Formula & Space group & System & measured & Functional & Remark & Result \\
\hline
CaMgAl (101̄0) surface & P6̄2m, hexagonal & 20.3 Å thick layer & - & SG4 & doubtful: it includes the strain energy of another functional's geometry & γ_surf 1.01 J/m² \\
MoNi₃ (101̄0) surface & P6₃/mmc, hexagonal & 4.3 Å thick layer & - & DFT (r2SCAN) & - & work function φ 4.82 eV \\
hexagonal LaBr₃ (0001) surface & P6₃/m, hexagonal & 6.7 Å thick layer & - & DFT (PBEsol) & - & E_vac − E_VBM 6.42 eV \\
Pt₂BiSb & P6̄m2, hexagonal & neutral oxygen interstitial, 32-atom supercell, elemental reference states & - & DFT (PBEsol) & - & defect formation energy -0.09 eV \\
Bi3SbSe6 & P21/m & (010) surface, 8.2 Å film & - & DFT (r2SCAN) & - & E_vac − E_VBM 5.39 eV \\
LaRhGe & C2/m & (001) surface, 15.6 Å film & - & DFT (r2SCAN) & - & mean nearest-neighbour (NN) spacing 2.548 Å; slab thickness d between the centres of the outermost atoms 13.56 Å; minimum nearest-neighbour distance 2.452 Å \\
Zr₂Ru₃PdSi₃ (010) surface & Amm2, orthorhombic & 21.7 Å thick layer & - & hybrid DFT (HSE06) & - & work function φ 3.73 eV \\
LaNiGe₃ (100) surface & I4mm, tetragonal & 8.7 Å thick layer & - & DFT (LDA) & doubtful & DOS within ~0.2 eV of EF 0.290 states/eV per atom \\
Ru₆Co₆Cu₃Ni & Fmm2, orthorhombic & - & - & hybrid DFT (HSE06) & - & net magnetization 1.17 μB/atom \\
Nb₃Rh₇ & P1̄, triclinic & - & - & DFT (r2SCAN) & - & lattice parameter along the a axis 3.894 Å; cell parameter along the b axis 5.491 Å; c 7.359 Å \\
SrCu₃O₄ & Cmmm, orthorhombic & antimony dopant on a copper site (site 1 of 2), 1 out of 12 & - & DFT (PBEsol) & - & lattice parameter along the a axis 5.493 Å; cell parameter along the b axis 10.92 Å; c 3.609 Å; mean dopant–neighbour distance over the 4 closest atoms 2.081 Å; lattice volume change on a per-atom basis 2.957 % \\
LaScB₂O₆ & R3̄, rhombohedral & - & - & hybrid DFT (HSE06) & - & computed width of the largest electronic gap close to EF 6.680 eV; computed E_LUMO − E_HOMO 6.680 eV \\
Ti₃Pd₃Ge₂Si & P6̄2m, hexagonal & - & - & PET-OMat-S (machine-learned potential) & - & VRH shear modulus G 65.79 GPa; Hill Young's modulus EH 172.6 GPa; elastic tensor component C11 239.0 GPa; elastic tensor component C12 112.0 GPa; elastic tensor component C13 119.3 GPa; elastic tensor component C33 197.2 GPa \\
ordered W₁.₅Mo₀.₅C & P2/m, monoclinic & - & - & mBEEF & - & DOS within ~0.4 eV of EF 0.501 states/eV per atom \\
Sr2P2O7 & C2/m & (110) surface, 5.7 Å film & - & r2SCAN+D3(BJ)-ATM & - & E_vac − E_VBM 5.51 eV \\
Ca2Pd2Sn3Ge & Cm & - & - & PET-MAD-S 1.6 (machine-learned potential) & - & VRH shear modulus G 27.44 GPa; Hill Young's modulus EH 71.97 GPa; maximum zone-centre vibrational frequency of the computational cell 199.8 1/cm; mixing enthalpy with respect to Cmcm CaPdSn₂ and Cmcm CaPdGe₂ 10.85 meV per atom; polycrystalline Poisson's ratio ν (Hill average) 0.311; isotropic aggregate VP 3.841 km/s \\
ordered ZrS₁.₅Se₀.₅ & - & two-dimensional (2D) nanosheet & - & r2SCAN+D3(BJ)-ATM & - & electron affinity (EA) 5.25 eV \\
TaV2Ru & F-43m & neutral Ta vacancy, 32-atom cell, from the pure elements & - & DFT (r2SCAN) & - & defect formation energy 3.64 eV \\
SrNiSiN (100) surface & P4/nmm, tetragonal & 7.5 Å thick layer & - & DFT (PBEsol) & - & DOS within ~0.2 eV of EF 0.287 states/eV per atom \\
Zr₂PdS₄ & I4₁/amd, tetragonal & neutral sulfur self-interstitial, 28-atom supercell, elemental reference states & - & DFT (r2SCAN) & - & defect formation energy 0.89 eV \\
La₃CoGa₃Sn₂ & P6̄2m, hexagonal & - & - & PET-OMat-S (machine-learned potential) & - & frequency of the lowest Γ-point optical mode (negative values denote imaginary frequencies) 68.81 1/cm \\
Mg2TaPd9 & P4/mmm & neutral Pd vacancy (site 3 of 4), 24-atom cell & - & DFT (r2SCAN) & - & DOS within ~0.4 eV of EF 0.604 states/eV per atom \\
Sr2AuN & R3m & - & Sr2AuN (Cmcm): volume 23.61 Å³/atom (diffraction) & hybrid DFT (HSE06) & - & volume per atom 24.5 Å³ per atom \\
Si₂GeN₄ (010) surface & P2₁/m, monoclinic & 4.4 Å thick layer & - & MACE-MPA-0 (machine-learned potential) & - & γ_surf 2.26 J/m² \\
purple plague (AuAl₂) & - & sodium dopant on an aluminum site, 1 out of 32 & - & DFT (PBEsol) & doubtful & DOS within ~0.4 eV of EF 0.347 states/eV per atom \\
Li2MoOF5 & Cm & neutral Mo-on-Li antisite, 27-atom cell & - & DFT (r2SCAN) & - & average outward movement of the atoms coordinating the defect site -0.003 Å; maximum change in position of a host atom 0.248 Å \\
B1 PbSe & - & bromine dopant on a selenium site, 1 out of 16 & - & DFT (PBEsol) & - & substitution energy -0.11 eV \\
LiGdO₂ (100) surface & Pnma, orthorhombic & 11.3 Å thick layer & - & HSEsol & - & largest single-site spin moment (m_max) 6.850 Bohr magnetons \\
HgGaTeI & - & neutral gallium-on-tellurium antisite defect in a sheet, periodic cell with 36 atoms & - & DFT (PBEsol) & doubtful & work function φ 4.89 eV \\
ordered AlAs₀.₃₇₅Sb₀.₆₂₅ & Pm, monoclinic & phosphorus dopant on an antimony site (site 2 of 4), 1 out of 20 & - & MACE-MPA-0+D3(BJ) (machine-learned potential) & - & substitution energy -0.80 eV \\
LaLuO3 & P3m1 & (11-20) surface, 5.6 Å film & LaLuO3 (Pnma): optical gap 5.6 eV (at an unstated temperature, on a single crystal) & HSE06@PBE & - & computed minimum direct energy gap 4.422 eV \\
BeO & P63/m & (0001) surface, 8.3 Å film & - & DFT (PBEsol) & - & γ_surf 1.30 J/m² \\